Computed values

Task: estimate the TM result for Ti3MoRu2 (P4/mmm).
Answer: density of states within about 0.2 eV of the Fermi energy 0.663 states/eV per atom

Experiment gives MgO (Fm-3m) an electronic permittivity of 2.95 (square of refractive index) and a refractive index of 1.71 (at about 1-5 um).
Task: estimate the PBEsol result for MgO (I4/m).
Answer: frequency of the lowest Γ-point optical mode (negative values denote imaginary frequencies) 115.3 1/cm, relative permittivity εr (electronic contribution, averaged over directions) 2.722, zero-frequency electronic refractive index (directional average) 1.650 and linear birefringence (e-ray index minus o-ray index) 0.013

Task: estimate the HSE06 result for ZrTa3C4 (I4/mmm).
Answer: calculated band-gap energy 0.00 eV

Q: What does MVS give for CaSr3S4 (P4/mmm)?
A: The calculated minimum direct band gap is 3.109 eV.

Q: What does PBEsol give for LaLuNb2O8 (Cm) (biaxial ε∥ = +2%, (001) plane)?
A: The frequency of the lowest Γ-point optical mode (negative values denote imaginary frequencies) is -93.06 1/cm, the relative permittivity εr (electronic contribution, averaged over directions) is 5.347 and the zero-frequency electronic refractive index (directional average) is 2.312.

Q: What does PET-OMat-S (machine-learned potential) give for Na3AuTe2 (R-3c)?
A: The elastic constant C44 is 6.07 GPa, the ν_VRH is 0.306, the polycrystalline longitudinal sound velocity is 2.577 km/s, the polycrystalline transverse sound velocity is 1.363 km/s and the elastic-constant Debye temperature TD is 142.7 K.

Q: What does HSE06 give for Li2CaThTe4 (P2/m)?
A: The elastic-constant Debye temperature TD is 186.2 K.

Task: estimate the r²SCAN+SOC result for YLuAl2 (P4/mmm).
Answer: density of states within about 0.4 eV of the Fermi energy 0.398 states/eV per atom and mixing enthalpy with respect to Pm-3m YAl and Pm-3m LuAl 10.16 meV atom⁻¹

Task: estimate the r2SCAN result for Ba2Nb2O7 (C2/m) (at 4 GPa).
Answer: length of lattice vector a 8.128 Å, lattice parameter b 8.260 Å, c lattice constant 5.542 Å, density 5.133 g/cm3, mean nearest-neighbour distance 1.973 Å and d_min(O–first shell) 1.819 Å

Task: estimate the SevenNet-l3i5 (machine-learned potential) result for TiCu2Ge (P4/mmm).
Answer: elastic constant C44 53.38 GPa, ν_VRH 0.347, polycrystalline longitudinal sound velocity 4.985 km/s, polycrystalline transverse sound velocity 2.415 km/s and elastic-constant Debye temperature TD 335.9 K

Task: estimate the PET-OMAD-S (machine-learned potential) result for MoReSi (P-62m).
Answer: frequency of the lowest Γ-point optical mode (negative values denote imaginary frequencies) 82.20 1/cm

When unstrained Bi2Se3 (tetradymite, R-3m) is measured, the band gap is 0.27 eV (298 K).
Task: estimate the HSE06+D3(BJ) result for alpha-Bi2Se3 (-1.5% strain applied along the [0001] axis).
Answer: calculated minimum direct band gap 0.494 eV

Measurements on unstrained CaMoO4 (tetragonal scheelite, I41/a) find a band gap of 3.79 eV (powder, UV-vis diffuse reflectance).
Task: estimate the DD-r²SCANH result for scheelite-type CaMoO4 (+1% strain applied along the [001] axis).
Answer: calculated minimum direct band gap 6.108 eV

Q: What does HSE06 give for Ca3PBr3 (Pm-3m) (on the lattice of Ca3AsBr3)?
A: The calculated minimum direct band gap is 2.630 eV.

Task: estimate the HSE06 result for La3YSc2Se3S3 (Cm) (lattice fixed to that of La3YLu2Se3S3).
Answer: calculated band-gap energy 0.00 eV

Q: What does HSE06 give for ZrTi3Pb2O4 (Amm2)?
A: The density of states within about 0.4 eV of the Fermi energy is 0.155 states/eV per atom, the near-EF spin polarization is 15.34 %, the largest single-site spin moment (m_max) is 0.808 μ_B and the mixing enthalpy with respect to I4/mmm Zr2PbO2 and I4/mmm Ti2PbO2 is -17.50 meV atom⁻¹.

Q: What does MACE-MPA-0 (machine-learned potential) give for Mg2Hg2SeTe3 (P3m1)?
A: The enthalpy of formation is -0.55 eV per atom.

Q: What does LDA give for Pd7Ga (Fm-3m)?
A: The density of states within about 0.2 eV of the Fermi energy is 1.383 states/eV per atom.

Q: What does HSE06 give for Li2MgZnSb2 (P-4m2)?
A: The calculated minimum direct band gap is 1.524 eV.

Task: estimate the r2SCAN result for monoclinic NiP2 (biaxial ε∥ = +3%, (010) plane).
Answer: first-shell P bond distance (max.) 2.251 Å and out-of-plane strain ε⊥ for the (010) orientation -1.061 %

Task: estimate the PBEsol result for ScCuSnS3 (Ama2).
Answer: enthalpy of formation -1.06 eV per atom

Q: What does PBEsol give for YInGa2N4 (P3m1)?
A: The enthalpy of formation is -0.55 eV per atom.

As measured, unstrained TiO2 (P42/mnm) has a volume of 10.39 Å³/atom (300 K, diffraction).
Q: What does Buckingham (force field) give for TiO2-II (+1.2% strain applied along the [010] axis)?
A: The average volume per atom is 10.0 Å3/atom.

Task: estimate the PBEsol result for Zn3S2Te (R3m).
Answer: frequency of the lowest Γ-point optical mode (negative values denote imaginary frequencies) 43.50 1/cm, average κL at 300 K 10.46 W/mK, lattice thermal conductivity κ⊥ (normal to c) at 300 K 11.50 W/mK, κL,c(300 K) 8.380 W/mK and average lattice thermal conductivity of the isotopically pure crystal at 300 K 10.93 W/mK